DFT results

- PdSe2 (Pa-3): r2SCAN bulk modulus 92 GPa
- Si5Ge3Sn2 (Cm): r2SCAN lattice constant a 13.42 Å, lattice constant b 4.039 Å, lattice constant c 9.902 Å, density 4.232 g/cm³, mean distance to the nearest neighbour 2.425 Å, β of the conventional cell 119.4 °
- Mn$_{2}$CoGe (P4/mmm): optPBE-vdW (remark: without LO-TO splitting) highest zone-center phonon 298 cm⁻¹
- ordered Hg$_{0.25}$Zn$_{0.75}$S$_{0.5}$Te$_{0.5}$ (R3m): PBEsol formation energy -0.42 eV per atom
- Sc$_{2}$Zn (I4/mmm): PBEsol formation energy -0.22 eV per atom
- MnV$_{2}$Te$_{4}$ (Cm): PBEsol formation energy -0.26 eV per atom
- C38-type MnAlGe, uniaxially strained by -1% along [100]: r2SCAN theoretical band gap 0.00 eV; vs experiment: unstrained MnAlGe (P4/nmm): band gap = 0 eV (metallic, no gap)
- MgIn$_{2}$SiSe$_{6}$ (R-3): SevenNet-l3i5 (machine-learned potential) shear modulus (Hill average) 19.97 GPa, Young's modulus (Hill average) 52.39 GPa, elastic constant C11 75.79 GPa, elastic constant C12 31.61 GPa, elastic constant C13 29.32 GPa, elastic constant C33 85.15 GPa